{"formula": "CdHg2S2Se", "sg": "Cmc21", "xc": "DFT-HSE06", "mean atomic volume [A^3/atom]": 26.9}
{"formula": "Sc2PSb", "sg": "C2/m", "xc": "MACE-MPA-0 (machine-learned potential)", "mean atomic volume [A^3/atom]": 21.8}
{"formula": "ordered Mg₀.₂₅Hg₀.₂₅Zn₀.₅Te₀.₂₅Se₀.₇₅", "sg": "Cm", "xc": "DFT-PBEsol", "mean atomic volume [A^3/atom]": 26.2}
{"formula": "AuLaN", "sg": "P4/nmm", "xc": "DFT-r2SCAN", "mean atomic volume [A^3/atom]": 18.3}
{"formula": "CuAgF₆", "sg": "R3̄", "xc": "SevenNet-0+D3(BJ) (machine-learned potential)", "mean atomic volume [A^3/atom]": 13.0}
{"formula": "HgCu₂SiS₂Se₂", "sg": "Fmm2", "xc": "DFT-r2SCAN", "mean atomic volume [A^3/atom]": 20.8}
{"formula": "RhScSi₃", "sg": "Cmmm", "xc": "PET-OMAD-S (machine-learned potential)", "mean atomic volume [A^3/atom]": 16.2}
{"formula": "MgHfZr3N5", "sg": "Cm", "xc": "MACE-MPA-0 (machine-learned potential)", "mean atomic volume [A^3/atom]": 11.8}
{"formula": "V3Cr3Pd2", "sg": "R32", "xc": "rev-vdW-DF2", "remark": "doubtful", "mean atomic volume [A^3/atom]": 13.0}
{"formula": "Mo₃Ti", "sg": "Immm", "xc": "N12", "mean atomic volume [A^3/atom]": 15.4}
{"formula": "ZnBeSe₂", "sg": "Pmc2₁", "xc": "DFT-r2SCAN", "mean atomic volume [A^3/atom]": 19.8}
{"formula": "Nb3VRh4In2", "sg": "Amm2", "xc": "DFT-PBEsol", "mean atomic volume [A^3/atom]": 16.1}
{"formula": "AlGaAu₂Ba", "sg": "P4/nmm", "xc": "DFT-PBEsol", "mean atomic volume [A^3/atom]": 22.1}
{"formula": "CsLu2Br7", "sg": "Cmmm", "xc": "DFT-HSE06", "mean atomic volume [A^3/atom]": 35.4}
{"formula": "RaMg2S3", "sg": "Immm", "xc": "DFT-r2SCAN", "mean atomic volume [A^3/atom]": 23.9}
{"formula": "strontium trisulfide", "sg": "P4̄2₁m", "xc": "DFT-r2SCAN", "mean atomic volume [A^3/atom]": 22.6}
{"formula": "InZnLaMg", "sg": "F4̄3m", "xc": "MACE-MPA-0 (machine-learned potential)", "mean atomic volume [A^3/atom]": 24.4}
{"formula": "Ni₂FeCa₄C₅", "sg": "C2/m", "xc": "DFT-HSE06", "remark": "not the ground state; doubtful: the cell isn't fully relaxed", "mean atomic volume [A^3/atom]": 16.2}
{"formula": "monteponite (cadmium oxide)", "xc": "DFT (LDA)", "mean atomic volume [A^3/atom]": 12.7, "experiment": "volume 12.95 Å³/atom (diffraction)"}
{"formula": "InBiF₆", "sg": "R3̄", "xc": "PET-MAD-S 1.6 (machine-learned potential)", "remark": "doubtful: it relaxed to a cell whose proportions differ from the given one's by over 8%", "mean atomic volume [A^3/atom]": 16.3}
{"formula": "ordered Sn₀.₅Si₀.₅O₂", "sg": "F4̄3m", "xc": "rigid-ion Morse (force field)", "mean atomic volume [A^3/atom]": 22.5}
{"formula": "PbSn₂TeO₄Br₂", "sg": "Amm2", "xc": "MACE-MPA-0 (machine-learned potential)", "mean atomic volume [A^3/atom]": 20.5}
{"formula": "Bi₆Y₅La", "sg": "C2/m", "xc": "DFT-r2SCAN", "mean atomic volume [A^3/atom]": 32.5}
{"formula": "Ti3FeCoIr", "sg": "I4/mmm", "xc": "PET-OMat-S (machine-learned potential)", "mean atomic volume [A^3/atom]": 13.9}